{"compound": "orthorhombic dineodymium tritelluride", "space_group": "Pnma, No. 62", "method": "HSEsol", "E_f [eV/atom]": -1.75, "experiment": "Nd2Te3 (phase not stated): formation enthalpy -190 kcal/mol, or -1.65 eV/atom (298 K)"}
{"compound": "cubic osmium ditelluride", "space_group": "Pa-3, No. 205", "method": "HSE06", "theoretical minimum vertical gap between the valence and conduction bands [eV]": 0.69}
{"compound": "LaRu4P12", "space_group": "Im-3", "method": "HSE06+D3", "compression modulus [GPa]": 202, "experiment": "bulk modulus 172 GPa (filled skutterudite)"}
{"compound": "SrBi2O6", "space_group": "P-31m", "method": "optB88-vdW", "length of lattice vector a [angstrom]": 5.644, "c lattice constant [angstrom]": 5.323, "experiment": "a = 5.541, c = 5.34 Å (diffraction)"}
{"compound": "hcp Co", "space_group": "P63/mmc", "method": "vdW-DF3-opt2", "spin moment at the Co site [μB]": 1.64, "experiment": "ordered moment 1.71 μB (powder, for Co)"}
{"compound": "PbCl2-type barium dibromide", "method": "HSE06", "theoretical minimum vertical gap between the valence and conduction bands [eV]": 5.53}
{"compound": "cubic BaF2", "space_group": "Fm-3m", "method": "BLYP", "C33 [GPa]": 83.9, "C44 [GPa]": 22.4, "C66 [GPa]": 22.4, "experiment": "C44 25.7 GPa (single crystal, 298 K)"}
{"compound": "wadeite-type potassium tetrasilicate", "method": "RPBE", "V/N [Å³ per atom]": 13.0, "experiment": "volume 12.00 Å³/atom (diffraction)"}
{"compound": "monoclinic hexaindium heptasulfide", "space_group": "P21/m, No. 11", "method": "PBE", "length of lattice vector a [angstrom]": 9.252, "b-axis lattice constant [angstrom]": 3.945, "c lattice constant [angstrom]": 17.586, "angle β between lattice vectors a and c [°]": 102.20, "experiment": "a = 9.09, b = 3.887 Å (crystal structure determination, on the paper's own axes)"}
{"compound": "Sc3CrO6", "space_group": "R-3", "method": "BLYP", "remark": "without LO-TO splitting", "highest Γ-point phonon frequency [cm-1]": 648}
{"compound": "Ba3GeS5", "space_group": "Pnma", "method": "HSE06+D3", "V/N [Å³ per atom]": 26.3, "experiment": "volume 27.49 Å³/atom (296 K, diffraction)"}
{"compound": "orthorhombic manganese(II) niobate", "space_group": "Pbcn, No. 60", "method": "HSE06", "remark": "of the electrons alone, at long wavelengths", "refractive index n": 2.18, "linear birefringence": 0.108}
{"compound": "tetragonal zircon bismuth orthovanadate", "space_group": "I41/amd, No. 141", "method": "SCAN", "modulus of elasticity in shear (isotropic) [GPa]": 36.4, "polycrystalline elastic modulus E [GPa]": 99.4, "aggregate Poisson's ratio": 0.367, "C11 [GPa]": 203, "C12 [GPa]": 49.5, "C13 [GPa]": 91.8}
{"compound": "tetragonal GdRh2Si2 (gadolinium rhodium silicide)", "space_group": "I4/mmm, No. 139", "method": "r2SCAN", "remark": "in its own antiferromagnetic order", "magnetization M [Bohr magnetons per atom]": 0.00}
{"compound": "gurimite (barium orthovanadate)", "method": "r2SCAN", "V/N [Å³ per atom]": 15.9, "experiment": "volume 15.79 Å³/atom (diffraction)"}
{"compound": "CsSbSe2", "space_group": "P21/c", "method": "BLYP", "length of lattice vector a [angstrom]": 8.850, "b-axis lattice constant [angstrom]": 10.618, "c lattice constant [angstrom]": 7.704, "angle β between lattice vectors a and c [°]": 101.67}